formula  space group  case  observed  theory  average volume per atom [A^3/atom]
AuAlTi$_2$O$_6$  P4/mmm, No. 123  at 12 GPa  -  HSE06  10.3
Fe3CoN4  P-43m  -  -  r²SCAN  9.3
Au3AgSn3  Cm  -0.5% biaxial strain in the (100) plane  -  SevenNet-l3i5 (machine-learned potential)  23.0
TaNb$_2$Cr$_2$N$_5$  Imm2, No. 44  at 5 GPa  -  HSE06  9.8
Li$_3$AuZn  C2/c, No. 15  -  -  HSE06  15.3
Pt$_3$PbSb$_2$  Cmcm, No. 63  -  -  MACE-MPA-0 (machine-learned potential)  21.9
Ta3N5  Cmcm  -  volume = 12.73 Å³/atom (diffraction)  CHGNet 0.3.0 (machine-learned potential)  13.0
CuMnO$_2$  P$\bar{1}$, No. 2  under uniaxial strain of -0.5% in the [100] direction  unstrained CuMnO2 (C2/m): volume = 11.38 Å³/atom (diffraction)  r²SCAN  11.4
tetragonal WO3  P4/ncc  +1.5% uniaxial strain along [001]  unstrained WO3 (P4/ncc): volume = 13.74 Å³/atom (diffraction)  PET-OMAD-S (machine-learned potential)  13.8
TaS2  R-3m  -2% uniaxial strain along [11-20]  unstrained TaS2 (Fmm2): volume = 35.06 Å³/atom (diffraction)  rev-vdW-DF2  19.3
ZrTiV$_3$Pt  R3m, No. 160  -  -  HSE06  15.6
Ti$_4$AlN$_3$  P6$_3$/mmc, No. 194  -  volume = 11.33 Å³/atom (diffraction)  r²SCAN+D3(BJ)  11.1